DFT results

According to r2SCAN+rVV10, K3Ag3Sb2 [R-3m] has a mean atomic volume of 30.1 Å³ per atom.

According to DFT (r2SCAN), CsZr₃Bi₃Te [R3̄m] has a mean atomic volume of 32.6 Å³ per atom.

According to DFT (r2SCAN), LiLaGeS4 [P21/m] has a mean atomic volume of 24.2 Å³ per atom.

At the DFT (PBEsol) level, CaAcSb [I4/mmm] shows a mean atomic volume of 33.1 Å³ per atom.

At the DFT (r2SCAN) level, SrYS₂ [R3̄m] shows a mean atomic volume of 23.9 Å³ per atom.

At the DFT (r2SCAN) level, KAgH₃ [Pm3̄m] shows a mean atomic volume of 11.8 Å³ per atom.

According to DFT (r2SCAN), MgCoAs [P4/nmm] has a mean atomic volume of 15.3 Å³ per atom.

At the r2SCAN+rVV10 level, Tl₃MoO₄(HSeO₃)·2H₂O [P1] shows a mean atomic volume of 14.4 Å³ per atom.

According to DFT (r2SCAN), Os₅Ir₄C [P6̄m2] has a mean atomic volume of 13.3 Å³ per atom.

According to DFT (r2SCAN), Y₃Al₇C₇ [P3̄] has a mean atomic volume of 13.0 Å³ per atom.

According to r2SCAN+rVV10, Ba(BF₄)₂ [I4/m] has a mean atomic volume of 17.4 Å³ per atom. When Ba(BF4)2 (C2/m) is measured, the volume is 12.61 Å³/atom (200 K, diffraction).

According to r2SCAN+rVV10, CaAlSiH [P3m1] has a mean atomic volume of 17.3 Å³ per atom.

At the DFT (PBE) level, Sc₆RuSb₂ [P6̄2m] shows a mean atomic volume of 22.4 Å³ per atom.

At the DFT (r2SCAN) level, Ba₂CaNbO₅(OH) [Cm] shows a mean atomic volume of 14.3 Å³ per atom.

According to HSE06+D3, lautite (CuAsS) [Pnma] has a mean atomic volume of 18.7 Å³ per atom. When CuAsS (Pnma) is measured, the volume is 19.35 Å³/atom (298 K, diffraction).

According to DFT (r2SCAN), BaTh₄P₅ [R3̄m] has a mean atomic volume of 27.0 Å³ per atom.

At the DFT (PBE) level, costibite CoSbS [Pmn21] shows a mean atomic volume of 17.2 Å³ per atom. Experimentally, it has a volume of 17.15 Å³/atom (diffraction).

According to hybrid DFT (HSE06), Ba₃PbS₄ [Pm3̄m] has a mean atomic volume of 31.2 Å³ per atom.

At the DFT (PBEsol) level, α-Na₂MgPb shows a mean atomic volume of 28.3 Å³ per atom. Measurements on it find a volume of 28.75 Å³/atom (293 K, diffraction).

At the DFT (r2SCAN) level, MgAg₂In [Fm3̄m] shows a mean atomic volume of 18.7 Å³ per atom.

At the DFT (r2SCAN) level, Nb₂TcBe [Fm3̄m] shows a mean atomic volume of 15.1 Å³ per atom.

According to vdW-DF2, N₃Br [Pmc2₁] has a mean atomic volume of 25.3 Å³ per atom.

At the DFT (r2SCAN) level, Sr₂AsH [R3̄m] shows a mean atomic volume of 27.7 Å³ per atom.

According to DFT (r2SCAN), CuInZrO₄ [R3m] has a mean atomic volume of 14.7 Å³ per atom.